Simulation summary

crystal; space group; system; functional; remark; result; experiment
monoclinic In2Ge3Sb2; Pm, monoclinic; -; r²SCAN+rVV10; -; "mass density 5.56 g/cm3; E_hull (compound itself excluded from the hull) 51 meV/atom; E_coh 3.36 eV/atom; DOS at E_F 0.02 per eV per atom"; -
trigonal Sc2TiSnO6; P-31c, trigonal; -; r²SCAN+rVV10; -; calculated band gap 3.10 eV; -
LuY5Cu6Ge6; R3; no spin; r²SCAN+rVV10; -; "modulus of elasticity in shear 54.1 GPa; E 136 GPa"; -
rhombohedral Ti2CoNi3ZnGa; R3m, rhombohedral; -; r2SCAN meta-GGA; -; formation energy -0.46 eV/atom; -
rhombohedral BaAgNiMn3F11; R3c, rhombohedral; -; r2SCAN meta-GGA; -; "largest site-resolved magnetic moment 4.21 μ_B; μ_0M_s 0.00 T; ferromagnetic stabilization energy relative to the lowest competing magnetic order -26 meV per magnetic atom"; -
monoclinic La2Co4Cu5Ag; C2/m, monoclinic; -; r2SCAN meta-GGA; -; volume 15.8 A^3/atom; -
tetragonal Mn4PtAl2B4O12; I-42m, tetragonal; -; r²SCAN+U; -; "largest site-resolved magnetic moment 4.04 μ_B; μ_0M_s 0.00 T; ferromagnetic stabilization energy relative to the lowest competing magnetic order -40 meV per magnetic atom"; -
orthorhombic ReMn2GeC; Cmcm, orthorhombic; -; r2SCAN meta-GGA; -; volume 12.9 A^3/atom; -
tetragonal Ba2Sb; I4/mmm, tetragonal; -; r²SCAN+rVV10; -; "modulus of elasticity in shear 17 GPa; E 41 GPa"; -
cubic Rb2HfTeO6; Fm-3m, cubic; -; r²SCAN+rVV10; -; "modulus of elasticity in shear 124 GPa; E 301 GPa"; -
orthorhombic LaRhB; Cmmm, orthorhombic; -; r2SCAN meta-GGA; -; "mass density 7.85 g/cm3; E_hull (compound itself excluded from the hull) 44 meV/atom; DOS at E_F 0.26 per eV per atom"; -
orthorhombic HfRh6Zn5; Cmmm, orthorhombic; -; r2SCAN meta-GGA; -; magnetic moment per atom 0.00 μB/atom; -
Ba3CS; C2/m; -; r2SCAN meta-GGA; -; volume 40.6 A^3/atom; -
rhombohedral RbFe3V2O10; R3, rhombohedral; -; r²SCAN+U; the magnetic order is undecided; magnetic moment per atom 0.00 μB/atom; -
hexagonal TaFe2AlC2; P63/mmc, hexagonal; double counting: fixed, bands: r2scan, kelvin: 600; r²SCAN+DMFT at 600 K with a fixed double counting; -; magnetic-ion share of the DMFT DOS at the gap edge where that share is smaller (0 if gapless or if a wide band sets the gap) 0.00 %; -
tetragonal Sr2La2Fe8Ge3Si5; P4mm, tetragonal; -; r2SCAN meta-GGA; -; volume 17.8 A^3/atom; -
monoclinic K5NaHg3PbSn2; C2/m, monoclinic; -; r²SCAN+rVV10; -; magnetic moment per atom 0.00 μB/atom; -
orthorhombic CdFeO3; Pnma, orthorhombic; -; r2SCAN meta-GGA; -; volume 10.4 A^3/atom; -
orthorhombic Co5Ni2In11; F222, orthorhombic; -; r2SCAN meta-GGA; -; "mass density 8.56 g/cm3; E_hull (compound itself excluded from the hull) 59 meV/atom; E_coh 3.31 eV/atom; DOS at E_F 0.40 per eV per atom"; -
rhombohedral CoMnS2; R3m, rhombohedral; -; r2SCAN meta-GGA; -; bulk modulus B 64 GPa; -
trigonal BiInNbTe5; P3, trigonal; -; r²SCAN+rVV10; -; "mass density 6.74 g/cm3; E_hull (compound itself excluded from the hull) 54 meV/atom; E_coh 3.43 eV/atom; DOS at E_F 0.29 per eV per atom"; -
rhombohedral LiPb4MnTa5S11; R3m, rhombohedral; -; r²SCAN+rVV10; -; "energy lowering from the most stable collinear to a spiral spin structure 38.1 meV per magnetic atom; spin-spiral twist rate q 357 ° per nm; real-space periodicity of the spiral magnetic order 10 Å; deviation from collinearity of the nearest mutually rotated spins in the spin spiral 60 deg"; -
monoclinic Ba3Sc2P4; C2/c, monoclinic; -; r2SCAN meta-GGA; -; magnetic moment per atom 0.00 μB/atom; -
monoclinic BaSrZrO4; C2/m, monoclinic; -; r2SCAN meta-GGA; -; formation energy -3.39 eV/atom; -
monoclinic KGd4H3Br8; Pm, monoclinic; -; r2SCAN meta-GGA; -; "mass density 4.76 g/cm3; E_hull (compound itself excluded from the hull) 38 meV/atom; E_coh 3.88 eV/atom"; -
GeF2; P212121; -; r2SCAN meta-GGA; -; volume 16.3 A^3/atom; volume 16.73 Å³/atom (diffraction)
monoclinic WCu3As4; Cm, monoclinic; -; r²SCAN+rVV10; -; volume 16.3 A^3/atom; -
hexagonal RbZnSb; P-6m2, hexagonal; -; r²SCAN+rVV10; -; formation energy -0.49 eV/atom; -
triclinic Na4FeOsW2O12; P-1, triclinic; -; r²SCAN+U, by a search for non-collinear orders; -; net magnetisation with non-collinear spins allowed 0.00 μB per formula unit; -
monoclinic Ba3Nb3HO8; C2/m, monoclinic; -; r2SCAN meta-GGA; -; volume 13.9 A^3/atom; -
monoclinic Ge5Si3O16; C2, monoclinic; -; r2SCAN meta-GGA; -; magnetic moment per atom 0.00 μB/atom; -
orthorhombic TaVMn; Imma, orthorhombic; -; r²SCAN+rVV10; -; "mass density 11.26 g/cm3; E_coh 5.72 eV/atom; DOS at E_F 0.511 per eV per atom"; -